CaH2O2 [P-3m1], +4.5% biaxial strain in the (0001) plane, other dimensions held by PBE+D3(BJ) -> softest optical mode frequency at q = 0 (negative if unstable) 222.8 cm^-1, mean high-frequency relative permittivity 2.658, static refractive index n(0) averaged over directions 1.630, optical birefringence (extraordinary minus ordinary) -0.088; vs experimental value: unstrained CaH2O2 (portlandite, P-3m1): refractive index = 1.575 (at 589 nm), size of the birefringence = 0.029 (optically negative)
trigonal InCdCuO3 [P3m1, No. 156] by MACE-MPA-0 (machine-learned potential) -> E_form -1.03 eV/atom
RbSrLaTeO6 [F-43m] by LDA -> E_form -2.57 eV/atom
delta-molybdenum mononitride [P63mc, No. 186] by GGA-PBE -> mean atomic volume 10.1 Å^3/atom; vs experimental value: volume = 10.01 Å³/atom (diffraction)
trigonal InScYN3 [P3m1, No. 156] by PET-OMat-S (machine-learned potential) -> softest optical mode frequency at q = 0 (negative if unstable) 99.11 cm^-1
Sb2SC [P63/mmc] by LAK (remark: doubtful: it includes the strain energy of another functional's geometry) -> E_form 0.95 eV/atom
alpha-SnSe [Pnma], +2.25% shear strain between [001] and [100] by GGA-PBE -> effective mass of electrons 0.15 mₑ
tetragonal CuRbO [I4/mmm, No. 139], initial structure: I4/mmm by revPBE+D3(BJ) -> E_form -0.87 eV/atom
2H-SiC [P63mc] by r²SCAN -> mean atomic volume 10.4 Å^3/atom; vs experimental value: volume = 10.34 Å³/atom (diffraction)
tetragonal ordered AlP0.2As0.8 [I-4m2, No. 119], cell parameters taken from Ga5PAs4 by GGA-PBEsol -> harmonic average of the effective mass of holes over crystal directions 0.243 mₑ
monoclinic Zr2HfSiO8 [Pm, No. 6] by vdW-DF2 -> calculated band gap 2.64 eV
SrSbSe2F [P4/nmm], +2.4% biaxial strain in the (001) plane by HSE06 (remark: doubtful: the step to a band edge, which was taken from another method's bands, may not hold here) -> calculated smallest direct gap 0.182 eV
GeSnCl4 [C2/m] by rev-vdW-DF2 -> mean atomic volume 27.7 Å^3/atom
MgGeSi2N4 [I-4] by GGA-PBE -> mean atomic volume 11.6 Å^3/atom
chalcopyrite copper gallium disulfide, biaxially strained by +2.4% in the (100) plane by r²SCAN (remark: doubtful) -> energy difference ΔE with respect to the unstrained lattice 6.480 meV atom⁻¹
monoclinic Nb2VTaO10 [Cm, No. 8] by r²SCAN -> mean atomic volume 13.3 Å^3/atom
cubic molybdenum phosphide (MoP) [Fm-3m, No. 225] by TPSS -> density of electronic states g(E) within roughly 0.2 eV on either side of the Fermi level 1.218 states/eV per atom
rhombohedral TiHf4CN4 [R3m, No. 160], biaxially strained by -1.5% in the (10-10) plane by SevenNet-0 (machine-learned potential) -> energy difference ΔE with respect to the unstrained lattice 6.212 meV atom⁻¹, mean in-plane stress σ_∥ (positive = tensile) -5.919 GPa
tetragonal Bi4AuRh [I422, No. 97] by MACE-MPA-0 (machine-learned potential) -> mean atomic volume 25.5 Å^3/atom
alpha-NaH2N [Fddd], +4.5% uniaxial strain along [001] by GGA-PBEsol -> effective mass of electrons 0.44 mₑ
zinc-blende aluminium phosphide, biaxially strained by -2% in the (110) plane by GGA-PBEsol -> softest optical mode frequency at q = 0 (negative if unstable) 445.7 cm^-1
tetragonal Mo2Ni [I4/mmm, No. 139] by GGA-PBEsol -> density of electronic states g(E) within roughly 0.2 eV on either side of the Fermi level 1.479 states/eV per atom, average electron speed at the Fermi level 1.991 10⁵ m/s, Drude plasma energy ħω_p averaged over directions 3.885 eV, intraband plasma frequency ω_p (E ∥ ab) 3.545 eV, ρ_0λ averaged over transport directions 8.786 10⁻¹⁶ Ω m², in-plane ρλ product 10.31 10⁻¹⁶ Ω m²
half-Heusler BiNiLu, biaxially strained by -1% in the (001) plane by GGA-PBEsol (remark: doubtful: the gap is so narrow that the bands may be crossed or inverted) -> calculated smallest direct gap 0.472 eV
orthorhombic PtPd5GeSi2 [Amm2, No. 38] by GGA-PBE -> density of electronic states g(E) within roughly 0.2 eV on either side of the Fermi level 0.204 states/eV per atom
carobbiite (potassium fluoride), under an applied pressure of 2.5 GPa by GW (G0W0 from PBE) -> calculated smallest direct gap 10.19 eV; vs experimental value: KF (Fm-3m) at ambient pressure: band gap = 10.5 eV
orthorhombic Ru2PS [Pmm2, No. 25] by SevenNet-0 (machine-learned potential) (remark: doubtful: it relaxed to a cell whose proportions differ from the given one's by over 8%) -> mean atomic volume 14.6 Å^3/atom
Pd2Si [Fm-3m] by PET-OMat-S (machine-learned potential) -> mean atomic volume 15.6 Å^3/atom; vs experimental value: Pd2Si (P-62m): volume = 13.94 Å³/atom (diffraction)
SnSeTe, sheet by r²SCAN (remark: without LO-TO splitting) -> highest-frequency Γ mode without LO–TO splitting 219 cm^-1
tetragonal ordered In0.5Al0.5N [P-4m2, No. 115] by PET-MAD-S 1.6 (machine-learned potential) -> Voigt–Reuss–Hill shear modulus 89.90 GPa, VRH Young's modulus 230.0 GPa, C11 324.3 GPa, C12 54.30 GPa, C13 139.4 GPa, C33 247.4 GPa
costibite (cobalt antimony sulfide) by r²SCAN+rVV10 -> density of electronic states g(E) within roughly 0.2 eV on either side of the Fermi level 0.086 states/eV per atom
monoclinic GeSiN2O [Cc, No. 9], [010] axis strained by +2%, remaining dimensions unchanged by GGA-PBEsol -> calculated smallest direct gap 3.693 eV
trigonal TiInAs2 [P3m1, No. 156] by RPBE -> density of electronic states g(E) within roughly 0.2 eV on either side of the Fermi level 0.703 states/eV per atom, average electron speed at the Fermi level 1.506 10⁵ m/s, spin polarization around the Fermi energy 78.96 %, largest single-site spin moment (m_max) 0.684 μ_B